Sn2CGe [#156]; PBEsol; V/N: 21.7 Å3/atom
CdHg3Br8 [#111], +2% (001) biaxial strain; PBE+D3(BJ); V/N: 33.4 Å3/atom
PdIr3GeSi [Pmma], at 6 GPa; PBE; V/N: 14.2 Å3/atom
NbWTi2O8 [#44], uniaxially strained by -1% along [010]; PBE; V/N: 11.2 Å3/atom
GeSi4C5 [#156]; PBEsol; V/N: 10.7 Å3/atom
Ag2InN2I [I-4m2], +1.5% biaxial strain in the (001) plane; PBEsol; V/N: 17.5 Å3/atom
Ga3AlN4 [#215], +2% (110) biaxial strain; LDA; V/N: 11.2 Å3/atom
MnNi2Cu [#65]; MACE-MPA-0 (machine-learned potential) (remark: not the ground state); V/N: 11.9 Å3/atom
FeNiBP [#6], at 4 GPa; PBEsol; V/N: 9.3 Å3/atom
Ga2AlAs3 [#44]; LDA; V/N: 22.3 Å3/atom
K2CuGaBr6 [#225], at 3 GPa; PBE+D3(BJ); V/N: 26.1 Å3/atom
rock-salt carborundum [#225]; rVV10; V/N: 8.5 Å3/atom; vs observed: SiC (R3m): volume = 10.33 Å³/atom (diffraction)
MnFe2Ni [#123]; LDA (remark: doubtful); V/N: 10.0 Å3/atom
Pd3NiGe2Si2 [#6]; TPSS; V/N: 14.8 Å3/atom
MgGa2Sb2 [#166]; LDA; V/N: 25.1 Å3/atom
WC-type molybdenum monophosphide, at 10 GPa; PET-OMat-S (machine-learned potential); V/N: 13.9 Å3/atom; vs observed: MoP (P-6m2) at ambient pressure: volume = 14.35 Å³/atom (diffraction)